{"compound": "Be₂TlBO₃F₂", "space_group": "R32, #155", "method": "PET-MAD-S 1.6 (machine-learned potential)", "V/N [Å^3/atom]": 12.4, "expt.": "volume = 12.60 Å³/atom (293 K, diffraction)"}
{"compound": "Sr₈K₂Si₃S₅", "space_group": "Fmm2, #42", "method": "DFT-r2SCAN", "V/N [Å^3/atom]": 30.2}
{"compound": "TiNbRu2", "space_group": "Pmma", "system": "-2% biaxial strain in the (001) plane", "method": "DFT-PBE", "V/N [Å^3/atom]": 15.0}
{"compound": "Ru₂PbSrO₆", "space_group": "Amm2, #38", "system": "under biaxial strain of +0.8% in the (001) plane", "method": "MACE-MPA-0 (machine-learned potential)", "V/N [Å^3/atom]": 12.8}
{"compound": "CuAsCl4", "space_group": "C2/m", "method": "PBE+D3(BJ)", "V/N [Å^3/atom]": 22.9}
{"compound": "YbC₆", "space_group": "P6₃/mmc, #194", "method": "PBE+D4", "V/N [Å^3/atom]": 10.1}
{"compound": "TaWS8", "space_group": "P422", "method": "DFT-PBE", "V/N [Å^3/atom]": 18.8}
{"compound": "CaMnS2", "space_group": "I41/amd", "method": "DFT-PBE", "V/N [Å^3/atom]": 20.1}
{"compound": "NbCo2Pt", "space_group": "P4/mmm", "method": "SevenNet-0 (machine-learned potential)", "V/N [Å^3/atom]": 13.6}
{"compound": "Al8P3As5", "space_group": "Amm2", "method": "GFN1-xTB (tight binding)", "V/N [Å^3/atom]": 21.5}
{"compound": "ordered InSe₀.₇₅S₀.₂₅", "space_group": "P3m1, #156", "system": "P3m1-ordered, unlike-pair fraction 17%", "method": "PET-MAD-S 1.6+D3(BJ) (machine-learned potential)", "V/N [Å^3/atom]": 28.5}
{"compound": "ordered CdS₀.₇₅Se₀.₂₅", "space_group": "P3m1, #156", "method": "SevenNet-l3i5 (machine-learned potential)", "V/N [Å^3/atom]": 27.1}
{"compound": "B2 MnNi", "space_group": "Pm-3m", "method": "DFT (LDA)", "V/N [Å^3/atom]": 11.3, "expt.": "volume = 13.23 Å³/atom (diffraction)"}
{"compound": "NbMo3S8", "space_group": "P-6m2", "method": "rev-vdW-DF2", "V/N [Å^3/atom]": 18.2}
{"compound": "InGa₂N₃", "space_group": "I4/mmm, #139", "method": "PET-OMat-S (machine-learned potential)", "V/N [Å^3/atom]": 11.0}
{"compound": "hcp Tl", "method": "PET-OMat-S (machine-learned potential)", "V/N [Å^3/atom]": 31.5, "expt.": "volume = 28.57 Å³/atom (297 K, diffraction)"}
{"compound": "NaCl-type SrO", "system": "+2% uniaxial deformation along [001]", "method": "CHGNet 0.3.0 (machine-learned potential)", "V/N [Å^3/atom]": 17.8, "expt.": "unstrained SrO (Fm-3m): volume = 17.01 Å³/atom (diffraction)"}
{"compound": "D022 Al₃Nb", "system": "+2.4% uniaxial deformation along [001]", "method": "DFT-PBEsol", "V/N [Å^3/atom]": 15.9}
{"compound": "Cd₅MgS₃Se₃", "space_group": "P3m1, #156", "method": "PET-MAD-S 1.6 (machine-learned potential)", "V/N [Å^3/atom]": 26.6}
{"compound": "Y₃CF₅", "space_group": "P6̄2m, #189", "system": "at p = 4 GPa", "method": "DFT-r2SCAN", "V/N [Å^3/atom]": 13.7}
{"compound": "AlGaIn₂O₆", "space_group": "Cm, #8", "method": "DFT (LDA)", "V/N [Å^3/atom]": 11.0}
{"compound": "Ni3Sn2Bi2", "space_group": "C2/m", "system": "+4.5% biaxial strain in the (001) plane", "method": "WC", "remark": "doubtful: this method may have relaxed the cell to another structure than the given one", "V/N [Å^3/atom]": 20.8}
{"compound": "SiGe", "space_group": "Pmma", "system": "-2% biaxial strain in the (010) plane", "method": "Tersoff (force field)", "V/N [Å^3/atom]": 20.6}
{"compound": "WMoS3Se", "space_group": "P3m1", "system": "-1.6% biaxial strain in the (0001) plane", "method": "GFN1-xTB (tight binding)", "remark": "doubtful: it relaxed to a cell whose proportions differ from the given one's by over 8%", "V/N [Å^3/atom]": 17.3}